Q: What does DFT-HSE06 give for pyrargyrite (Ag₃SbS₃)?
A: The calculated minimum direct band gap is 1.52 eV.

Task: estimate the DFT-r2SCAN result for CoFe₂Si in P4/nmm.
Answer: density ρ 7.57 g/cm3, cohesive energy per atom 5.01 eV atom⁻¹ and density of states at the Fermi level 0.551 per eV per atom

Task: estimate the DFT-r2SCAN result for WRe2B6 in Cmcm.
Answer: bulk modulus K 344 GPa

Q: What does DFT-r2SCAN give for Tl3CuF6 in C2/m?
A: The formation enthalpy is -1.90 eV atom⁻¹.

Q: What does DFT-PBE give for LiCl in F-43m?
A: The volume is 21.0 Å³/atom.
Experiment gives LiCl (Fm-3m) a volume of 17.00 Å³/atom (diffraction).

Task: estimate the r2SCAN+U result for In₄FeMnO₈ in F-43m.
Answer: calculated minimum direct band gap 0.57 eV

Task: estimate the DFT-r2SCAN result for alpha-ThSi2-type LaGe₂ in I4₁/amd.
Answer: formation enthalpy -0.75 eV atom⁻¹

Q: What does r2SCAN+rVV10 give for Lu₃O₆B in C2/m?
A: The density ρ is 8.82 g/cm3, the energy relative to competing phases is 58 meV/atom and the cohesive energy per atom is 7.31 eV atom⁻¹.